SbPO5 (C2/c), [010], [100] shear strain component = +1.2% by optB88-vdW -> hole mass (harmonic mean over directions) 3.563 m_e
Li3As (P6/mmm) by PET-OMat-S (machine-learned potential) -> volume 21.7 Å³ per atom [experiment: Li3As (P63/mmc): volume 16.27 Å³/atom (diffraction)]
CuGaO2 (P3m1), in the CuAlO2 lattice by PW91 (remark: doubtful) -> density of states within about 0.2 eV of the Fermi level 0.296 states/eV per atom
wurtzite SiC, initial structure: wurtzite by PET-MAD-S 1.6 (machine-learned potential) -> energy relative to the R3m structure 9.90 meV/atom
La2TiRuO6 (P4/mmm) by DFT (LDA) -> formation energy -3.08 eV per atom
GaS, isolated sheet, in the GaSe lattice by r2SCAN+D3(BJ) -> ionization potential 6.29 eV
spinel CdCr2S4 (Fd-3m) by PW91 -> largest spin moment on one atom 2.948 μB [experiment: ordered moment 3 μB (normal cubic spinel, single crystal, for Cr, 2 K, SQUID magnetometry)]
In6AsSb5 (Cm) by PET-MAD-S 1.6 (machine-learned potential) -> volume 33.8 Å³ per atom